## WSSe [No. 160], isolated sheet, 2 layers
DFT-PBE results
calculated E_g (direct): 1.226 eV
measured: WSSe (alloy, P63/mmc): optical gap = 1.77 eV (1 layer, micro-photoluminescence peak)

## InGaAsSb [No. 160]
LAK results
calculated E_g (direct): 0.270 eV

## Cd2HgSeTe2 [No. 44], (010) surface plane, 6.9 Å film
DFT-PBE results
calculated E_g (direct): 1.050 eV

## sodium antimonite [No. 15], (001) surface plane, 10.9 Å film
HSE06@PBE results
calculated E_g (direct): 2.713 eV

## hexagonal La2O3 [P-3m1]
HSE06@PBE results
calculated E_g (direct): 5.891 eV
measured: La2O3 (C-form, Ia-3): optical gap = 5.6 eV (film, onset of strong absorption, UV absorption edge)

## CdZnSSe [R3m], (11-20) surface, 8.0 Å film
HSE06@PBE results
calculated E_g (direct): 2.701 eV
measured: Cd0.5Zn0.5S0.5Se0.5 (wurtzite, P63mc): band gap = 2.43 eV (film, 300 K, optical transmission)

## zinc-blende silicon carbide, (110) surface plane, 10.9 Å film, hydrogen-capped
DFT-PBEsol results
calculated E_g (direct): 1.790 eV
measured: bulk SiC (cubic, F-43m): smallest direct gap = 6.0 eV (300 K)

## WZ aluminum arsenide, (10-10) surface plane, 13.9 Å film
SCAN results
calculated E_g (direct): 1.978 eV
measured: bulk AlAs (zinc blende, F-43m): smallest direct gap = 2.9 eV (photoresponse of surface barrier contact)

## Sr2MgH6 [No. 164], (10-10) surface plane, 14.1 Å film
PBE0@PBE results
calculated E_g (direct): 3.126 eV

## SiGe [C2/m]
PBE0@PBE results
calculated E_g (direct): 1.808 eV

## ZrSSe [No. 156]
HSE06@PBE results
calculated E_g (direct): 2.340 eV

## Sn3GeO4 [P21], sheet, 1 layer
PBE0@PBE results
calculated E_g (direct): 4.033 eV

## boron nitride [No. 187], isolated sheet, 1 layer
HSEsol results
calculated E_g (direct): 6.088 eV
measured: BN (hexagonal layered, P63/mmc): smallest direct gap = 6.36 eV (film, 300 K, photocurrent excitation spectroscopy)

## ordered In0.5Ga0.5P [No. 31]
HSE06@PBE results
calculated E_g (direct): 1.531 eV
measured: In0.5Ga0.5P (alloy, F-43m): band gap = 1.9 eV (298 K, direct, random alloy (disordered Ga/In))

## KNaTe [No. 62], (001) surface plane, 14.1 Å film
HSE06@PBE results
calculated E_g (direct): 2.494 eV

## cubic gallium phosphide
HSE06@PBE results
calculated E_g (direct): 2.450 eV
measured: smallest direct gap = 2.74 eV (gap at the Γ point)

## hafnium silicate [No. 216], (110) surface plane, 5.9 Å film
DFT (LDA) results
calculated E_g (direct): 4.389 eV

## layered hexagonal aluminum nitride [No. 194], (10-10) surface plane, 8.6 Å film
DFT-PBE results
calculated E_g (direct): 1.762 eV
measured: AlN (F-43m): smallest direct gap = 5.93 eV (film, spectroscopic ellipsometry)

## wakefieldite (yttrium orthovanadate), (100) surface plane, 3.6 Å film
DFT-PBEsol results
calculated E_g (direct): 3.544 eV
measured: bulk YVO4 (zircon, I41/amd): band gap = 3.8 eV (single crystal, optical absorption and reflectance)

## ordered Sn0.5Si0.5O2 [No. 20], (110) surface plane, 10.2 Å film
PBE0@PBE results
calculated E_g (direct): 5.259 eV

## KF [Fm-3m]
HSE06@PBE results
calculated E_g (direct): 8.444 eV
measured: band gap = 10.7 eV (rocksalt)

## SrMgSe2 [No. 123], (110) surface plane, 8.9 Å film
DFT-PBEsol results
calculated E_g (direct): 0.939 eV

## aluminum monoxycarbide [No. 187], (11-20) surface plane, 8.6 Å film
DFT-PBE results
calculated E_g (direct): 2.557 eV

## ordered MgS0.5Se0.5 [No. 166]
DFT-PBEsol results
calculated E_g (direct): 2.653 eV

## silver pertechnetate [No. 88], (001) surface plane, 11.1 Å film
DFT (LDA) results
calculated E_g (direct): 1.169 eV

## aragonite-type lead carbonate, (010) surface plane, 10.5 Å film
DFT-PBE results
calculated E_g (direct): 3.437 eV
measured: bulk PbCO3 (Pnma): band gap = 4.4 eV

## PbZrBr6 [No. 149], isolated sheet, 1 layer
HSE06@PBE results
calculated E_g (direct): 4.030 eV

## InGa2PAs2 [No. 119], (100) surface plane, 4.0 Å film
DFT-PBEsol results
calculated E_g (direct): 1.138 eV

## PbCdSeTe [No. 160]
hybrid DFT (HSE06) results
calculated E_g (direct): 1.317 eV

## NaMgAs [P4/nmm], (101) surface, 11.2 Å film
HSE06@PBE results
calculated E_g (direct): 1.105 eV

## marcasite FeTe2 [Pnnm]
RPBE results
remark: doubtful: the gap is so narrow that the bands may be crossed or inverted
calculated E_g (direct): 0.604 eV

## BiSbSTe2 [No. 160], isolated sheet, 3 layers
PBEsol+D3(BJ) results
calculated E_g (direct): 0.348 eV